formula & symmetry & system & functional & remark & result & experiment \\
\hline
Sc5C3N & P63mc & - & PET-MAD-S 1.6 (machine-learned potential) & - & lowest optical phonon at the zone centre (negative if imaginary) 62.41 cm⁻¹ & - \\
tetragonal Mg2AgInTe4 & I-42m, #121 & - & PBEsol & - & electron effective mass 0.11 electron masses & - \\
orthorhombic MgVO3 & Cmcm, #63 & -2% uniaxial strain along [001] & PBEsol+U & - & magnetic moment 0.20 μB per atom & - \\
rhombohedral ordered Hg0.5Zn0.5S0.5Se0.5 & R3m, #160 & - & PET-OMAD-S (machine-learned potential) & - & bulk modulus 59 GPa & - \\
geikielite (MgTiO3) & R-3, #148 & -4.5% uniaxial strain along [0001] & HSE06+BSE & - & binding energy of the lowest direct exciton 0.914 eV; energy of the lowest bright exciton 4.372 eV; refractive index at 589 nm with excitons 2.262 & unstrained MgTiO3 (geikielite (hexagonal), R-3): refractive index 2.19 (mean index) \\
tetragonal ordered Ti1.5Hf0.5Cu & P4/mmm, #123 & - & PBEsol+DMFT & - & largest lasting moment of a d shell in the paramagnet 0.693 μB; largest instantaneous moment of a d shell 1.773 μB; mass enhancement of the quasiparticles 1.427 & - \\
monoclinic Ag2SiO3 & P21/c, #14 & - & PBEsol & - & lowest optical phonon at the zone centre (negative if imaginary) 33.16 cm⁻¹ & - \\
L12 YPd3 & Pm-3m & - & PBEsol & - & volume 16.7 Å³ per atom & volume 16.83 Å³/atom (diffraction) \\
trigonal ScAl5N6 & P3m1, #156 & +3% biaxial strain in the (0001) plane, other dimensions held & optB88-vdW & - & theoretical smallest direct gap 3.076 eV & - \\
IrPtAl4 & C2/m & - & PBEsol & - & phonon-limited resistivity at 300 K 42.6 μΩ cm & - \\
Ta4Mo & R-3m & +2.25% uniaxial strain along [11-20] & PBEsol & - & volume 17.2 Å³ per atom & - \\
tetragonal Al3As2Sb & I-4m2, #119 & - & HSE06 & - & theoretical band gap 1.80 eV & - \\
trigonal In4NP2Sb & P3m1, #156 & - & HSE06 & without LO-TO splitting & highest zone-center phonon 531 cm⁻¹ & - \\
Na2MoO2S2 & C2/c & - & HSE06 & - & formation energy -1.45 eV per atom & - \\
cubic ScAlO3 & Pm-3m, #221 & - & SevenNet-l3i5 (machine-learned potential) & - & longitudinal speed of sound in a polycrystal 9.463 km/s; transverse speed of sound in a polycrystal 5.216 km/s; elastic Debye temperature 811.2 K & ScAlO3 (perovskite, Pnma): longitudinal speed of sound 10.08 km/s (isotropic aggregate), transverse speed of sound 5.72 km/s (isotropic aggregate value) \\
trigonal ordered PtSe1.2Te0.8 & P3m1, #156 & +1.5% uniaxial strain along [11-20] & rVV10 & - & theoretical band gap 0.00 eV & - \\
tetragonal ZrAlSe & P4/nmm, #129 & on the lattice of ZrGaSe & WC & - & density of states within about 0.2 eV of the Fermi level 0.483 states/eV per atom & - \\
trigonal GaAl2As3 & P3m1, #156 & +1.6% biaxial strain in the (11-20) plane & PBEsol & - & volume 23.5 Å³ per atom & - \\
rhombohedral Ga4Al2BSb7 & R3m, #160 & - & PBEsol & - & formation energy 0.03 eV per atom & - \\
orthorhombic NaAuS2 & Pmmm, #47 & - & TPSS & - & theoretical band gap 0.00 eV & - \\
monoclinic CaZn2Ge2 & C2/m, #12 & - & MACE-MPA-0 (machine-learned potential) & doubtful & bulk modulus 59 GPa & - \\
zinc blende CdS & F-43m, #216 & +1% biaxial strain in the (110) plane, other dimensions held & WC & - & energy relative to the unstrained cell 1.778 meV/atom; mean in-plane stress, positive in tension 1.345 GPa & - \\
triclinic ordered Mg0.5Cd0.5GeP1.5As0.5 & P1, #1 & +4.5% uniaxial strain along [010], other dimensions held & r²SCAN & - & mean distance to the nearest neighbour 2.432 Å; shortest distance from As to its first shell of neighbours 2.464 Å; longest distance from As to its first shell of neighbours 2.689 Å & - \\
tetragonal CaRhSi3 & I4mm, #107 & - & PBEsol & - & elastic constant C33 192.8 GPa; elastic constant C44 49.45 GPa; Drude plasma energy (mean over directions) 4.455 eV; Drude plasma energy (in the basal plane) 4.277 eV; Drude plasma energy (along c) 4.793 eV; resistivity times mean free path, ρλ (mean over directions) 15.17 10⁻¹⁶ Ω m² & - \\
YAu2Al & Fm-3m & - & r²SCAN & without LO-TO splitting & highest zone-center phonon 194 cm⁻¹ & - \\
monoclinic Ac4N2S3 & C2/m, #12 & - & TASK & doubtful & electron effective mass 0.87 electron masses & - \\
cubic TiAl3 & - & -0.5% biaxial strain in the (001) plane & LDA & - & density of states within about 0.2 eV of the Fermi level 0.594 states/eV per atom; mean Fermi velocity 5.169 10⁵ m/s & - \\
monoclinic ordered In0.75Ga0.25Se0.75S0.25 & Cm, #8 & - & SevenNet-0+D3(BJ) (machine-learned potential) & - & shear modulus (Hill average) 12.46 GPa; Young's modulus (Hill average) 32.88 GPa; Poisson's ratio (Hill average) 0.319 & - \\
Fr6H2BrCl3 & Cm & -1.5% biaxial strain in the (100) plane & HSE06 & - & theoretical band gap 3.56 eV & - \\
monoclinic Lu3HfPd4 & Cm, #8 & - & r²SCAN & - & density 11.64 g/cm³; mean distance to the nearest neighbour 2.771 Å; lattice constant a 7.046 Å; lattice constant b 9.007 Å; lattice constant c 5.375 Å; β of the conventional cell 109.2 ° & - \\
trigonal MnNi2O6 & P-31m, #162 & - & MGGAC & - & largest spin moment on one atom 2.840 μB & - \\
Ba2HgTe2F2 & P-4m2 & - & PBEsol & doubtful & static dielectric constant 15.4 & - \\